B2 YAu in Pm-3m; revPBE; unit-cell parameter a 3.631 angstrom; vs measured: a = 3.559 Å (diffraction)
Ca₂Fe₂O₅ in Pnma; r2SCAN; unit-cell parameter a 5.425 angstrom; b lattice parameter 14.684 angstrom; c 5.574 angstrom; vs measured: a = 5.425, b = 14.769, c = 5.598 Å (diffraction, on the paper's own axes)
CeS in Fm-3m; optB88-vdW; unit-cell parameter a 5.721 angstrom; vs measured: a = 5.776 Å (B1)
Co₂Al₅ in P6₃/mmc; AM05; unit-cell parameter a 7.602 angstrom; c 7.519 angstrom; vs measured: a = 7.672, c = 7.605 Å
Rb₄Ge(P₂Se₆)₂ in Pca2₁; PBE; unit-cell parameter a 14.992 angstrom; b lattice parameter 7.519 angstrom; c 24.966 angstrom; vs measured: a = 14.188, b = 7.357, c = 24.291 Å (293 K, diffraction, on the paper's own axes)
FeB-type YPt in Pnma; vdW-DF2; unit-cell parameter a 7.324 angstrom; b lattice parameter 4.578 angstrom; c 5.742 angstrom
trigonal LiNbO₃; r2SCAN+rVV10; unit-cell parameter a 5.116 angstrom; c 13.840 angstrom; vs measured: a = 5.147, c = 13.856 Å (trigonal R3c, 298 K)
C15 ZrCo2 in Fd-3m; LAK; unit-cell parameter a 7.130 angstrom; vs measured: a = 6.95 Å
ordered GaSn₀.₅Ge₀.₅S₃ in Fdd2; LDA; unit-cell parameter a 7.095 angstrom; b lattice parameter 44.026 angstrom; c 11.434 angstrom; vs measured: a = 7.229, b = 45.366, c = 11.607 Å (298 K, diffraction, on the paper's own axes)
YNiAl in P-62m; r2SCANh; unit-cell parameter a 6.960 angstrom; c 3.866 angstrom; vs measured: a = 7.045, c = 3.845 Å (hexagonal ZrNiAl type, 300 K, powder XRD)
rhombohedral perovskite PrAlO₃; optB88-vdW; unit-cell parameter a 5.381 angstrom; c 13.040 angstrom; vs measured: a = 5.334, c = 12.97 Å (rhombohedral, hexagonal cell)
Na2MoO4 in Fd-3m; r2SCAN; unit-cell parameter a 9.090 angstrom; vs measured: a = 9.108 Å (298 K)
Mo₅Ge₃ in P6₃/mcm; PBEsol; unit-cell parameter a 7.376 angstrom; c 5.086 angstrom
Ba₃Cr₂O₈ in R3̄m; revPBE+D3; unit-cell parameter a 5.771 angstrom; c 21.402 angstrom; vs measured: a = 5.745, c = 21.388 Å (296 K, diffraction)
CsTa₃O₆(SeO₃)₂ in P3̄m1; optB86b-vdW; unit-cell parameter a 5.576 angstrom; c 10.438 angstrom; vs measured: a = 5.515, c = 10.571 Å (293 K, diffraction)
Ca5(BO3)3F in Cm; LDA; unit-cell parameter a 8.000 angstrom; b lattice parameter 15.774 angstrom; c 3.463 angstrom; unit-cell angle β 100.55 °; vs measured: a = 8.129, b = 16.051, c = 3.539 Å (diffraction structure determination, on the paper's own axes)
anti-La2O3-type Mg₃Sb₂; optB86b-vdW; unit-cell parameter a 4.565 angstrom; c 7.238 angstrom; vs measured: a = 4.582, c = 7.243 Å (α, La2O3 type)
Sr₂Bi₂O₅ in Pnma; revPBE+D3; unit-cell parameter a 14.298 angstrom; b lattice parameter 6.211 angstrom; c 7.642 angstrom; vs measured: a = 14.293, b = 6.172, c = 7.651 Å (XRD, on the paper's own axes)
Tl₂Te₃ in Cc; PBE0; unit-cell parameter a 12.109 angstrom; b lattice parameter 6.847 angstrom; c 10.589 angstrom; unit-cell angle β 122.01 °
Al in Fm-3m; B3LYP; unit-cell parameter a 4.061 angstrom; vs measured: a = 4.05 Å
perovskite EuMnO₃; PBE+U; unit-cell parameter a 5.596 angstrom; b lattice parameter 7.759 angstrom; c 5.464 angstrom; vs measured: a = 5.866, b = 7.448, c = 5.34 Å (diffraction, on the paper's own axes)
Ni3Sn-type Mg₀.₇₅Cd₀.₂₅; B3LYP; unit-cell parameter a 6.345 angstrom; c 5.094 angstrom; vs measured: a = 6.26, c = 5.07 Å (D0_19, phase below 160 °C)
Cd₁₂Ge₁₇B₈O₅₈ in P4̄; vdW-DF2; unit-cell parameter a 15.417 angstrom; c 4.839 angstrom; vs measured: a = 14.928, c = 4.697 Å (293 K, diffraction)
OsSe2 in Pa-3; rev-vdW-DF2; unit-cell parameter a 5.995 angstrom; vs measured: a = 5.945 Å (pyrite type)